{"compound": "orthorhombic CuSi", "space_group": "Immm, no. 71", "system": "under 5 GPa pressure", "method": "DFT (r2SCAN)", "lattice constant a [Å]": 2.487, "cell length b [Å]": 3.579, "cell length c [Å]": 11.96, "volumetric mass density [g/cm³]": 5.715, "mean NN distance [Å]": 2.384, "d_min(Cu–first shell) [Å]": 2.401}
{"compound": "rhombohedral In₆GaAlSb₈", "space_group": "R3m, no. 160", "method": "PET-OMAD-S (machine-learned potential)", "remark": "without LO-TO splitting", "top zone-centre optical mode [cm-1]": 308}
{"compound": "trigonal Ga₅AlSb₆", "space_group": "P31m, no. 157", "method": "PET-OMat-S+D3(BJ) (machine-learned potential)", "V/N [Å^3/atom]": 29}
{"compound": "tetragonal CaNiCN", "space_group": "P4/nmm, no. 129", "method": "HISS", "density of states within about 0.2 eV of the Fermi energy [states/eV per atom]": 0.195}
{"compound": "hexagonal YAgSn", "space_group": "P6̄m2, no. 187", "method": "DFT-PBEsol", "formation energy [eV/atom]": -0.6}
{"compound": "trigonal Sr₂LaFe₃O₉", "space_group": "P3̄m1, no. 164", "method": "r2SCAN+rVV10", "density of states within about 0.4 eV of the Fermi energy [states/eV per atom]": 0.218, "spin polarization around the Fermi energy [%]": -10.11, "maximum atom-resolved spin moment [μB]": 3.414, "experiment": "Sr2LaFe3O9 (phase not stated): ordered moment = 2.8 μB (for Fe, Fe5+ site, charge-ordered state, approximate, neutron diffraction)"}
{"compound": "tetragonal Pb₃S₂Se", "space_group": "I4/mmm, no. 139", "system": "under 2 GPa pressure", "method": "hybrid DFT (HSE06)", "calculated band gap [eV]": 0.7}
{"compound": "tetragonal Nb₂RhSi₂", "space_group": "P4/mbm, no. 127", "method": "hybrid DFT (HSE06)", "remark": "doubtful: it includes the strain energy of another functional's geometry", "formation energy [eV/atom]": -0.8}
{"compound": "Cd3S2Se", "space_group": "Immm", "system": "at 0.5 GPa", "method": "CHGNet 0.3.0 (machine-learned potential)", "min. optical phonon freq. at Γ (imag. as negative) [cm-1]": -73.30}
{"compound": "KRbF4", "space_group": "Cmmm", "method": "hybrid DFT (HSE06)", "V/N [Å^3/atom]": 19}
{"compound": "tetragonal CaGa₂SiN₄", "space_group": "I4̄2m, no. 121", "system": "under 6 GPa pressure", "method": "DFT (r2SCAN)", "volume strain εV [%]": -4.026}
{"compound": "orthorhombic PtRh₂Zn", "space_group": "Cmmm, no. 65", "method": "DFT-PBEsol", "volumetric mass density [g/cm³]": 14.00, "mean NN distance [Å]": 2.683, "lattice constant a [Å]": 5.458, "cell length b [Å]": 7.487, "cell length c [Å]": 2.707, "mean bond length between the Pt site and its 12 nearest neighbours [Å]": 2.694}
{"compound": "InNbO4", "space_group": "Pnc2", "method": "mBEEF", "V/N [Å^3/atom]": 12, "experiment": "InNbO4 (P2/c): volume = 11.96 Å³/atom (diffraction)"}
{"compound": "CoNiW2As4", "space_group": "P-3m1", "method": "DFT (r2SCAN)", "formation energy [eV/atom]": -0.1}
{"compound": "tetragonal LaMo₂Si₂C", "space_group": "P4/mmm, no. 123", "method": "PET-OMAD-S (machine-learned potential)", "formation energy [eV/atom]": -0.5}
{"compound": "trigonal SrPtSeO₆", "space_group": "P312, no. 149", "method": "DFT (r2SCAN)", "calculated minimum direct band gap [eV]": 2.726}
{"compound": "orthorhombic Zr₂VB₄", "space_group": "Immm, no. 71", "method": "hybrid DFT (HSE06)", "calculated band gap [eV]": 0.0}
{"compound": "hexagonal BaPd₃Au₂", "space_group": "P6/mmm, no. 191", "method": "MS-B86bl", "formation energy [eV/atom]": -0.5}
{"compound": "P2O2Te", "space_group": "I4/mmm", "method": "DFT (r2SCAN)", "formation energy [eV/atom]": 0.0}
{"compound": "SiN2", "space_group": "Pa-3", "system": "-1.2% biaxial strain in the (001) plane", "method": "MACE-MPA-0 (machine-learned potential)", "V/N [Å^3/atom]": 7}
{"compound": "orthorhombic Sr₂NiSi₃", "space_group": "Pmm2, no. 25", "method": "DFT-PBEsol", "bulk modulus K [GPa]": 70}
{"compound": "rhombohedral PSeCl", "space_group": "R3m, no. 160", "method": "r2SCAN+D3(BJ)", "calculated minimum direct band gap [eV]": 1.167}
{"compound": "monoclinic Ba₃Sr₃SSe₃Te₂", "space_group": "Cm, no. 8", "method": "DFT (r2SCAN)", "mean bond length at the Ba site for 6-fold coordination [Å]": 3.314, "mean bond length at the Sr site for 6-fold coordination [Å]": 3.260}
{"compound": "NaLiMgTe2", "space_group": "P3m1", "method": "DFT (r2SCAN)", "harmonic average of the effective mass of holes over crystal directions [m_0]": 0.705}